Computed values

## beryllium (Be) [P6_3/mmc, No. 194], biaxial ε_∥ = +1.6%, (0001) plane
PET-MAD-S 1.6 (machine-learned potential) results
volume: 8.2 Å³/atom
measured: unstrained Be (P63/mmc): volume 8.11 Å³/atom (diffraction)

## Ge2SiC [P-6m2, No. 187], under 4 GPa
rev-vdW-DF2 results
volume: 15.5 Å³/atom

## PtCuAl4 [Cmmm, No. 65], under 12 GPa
r²SCAN results
volume: 15.4 Å³/atom

## Li2TaNbO6 [R-3], +3.6% biaxial strain in the (0001) plane
PBE results
volume: 11.4 Å³/atom

## Ba2FeCoO6 [Fm-3m]
LDA results
volume: 11.4 Å³/atom

## Ga2AlP3 [Cmc2_1, No. 36], biaxial ε_∥ = +1.6%, (100) plane
GFN1-xTB (tight binding) results
volume: 22.6 Å³/atom

## SnSi2CGe2 [Imm2, No. 44], biaxial ε_∥ = +2.4%, (100) plane
PBE results
volume: 20.4 Å³/atom

## Al3P2As [P3m1, No. 156], biaxial ε_∥ = -1.6%, (0001) plane
PW91 results
volume: 21.2 Å³/atom

## Mg2SnGeN4 [Pc], +1% uniaxial strain along [001]
PBEsol results
volume: 12.9 Å³/atom

## ordered W0.75Mo0.25Ge0.25Si1.75 [Imm2, No. 44], biaxial ε_∥ = -1.2%, (001) plane
PET-OMat-S (machine-learned potential) results
volume: 13.6 Å³/atom

## Ti2NbVSi8 [C222, No. 21]
rev-vdW-DF2 results
volume: 13.9 Å³/atom

## WReS2Te2 [P-6m2, No. 187]
PBE+D3(BJ) results
volume: 19.9 Å³/atom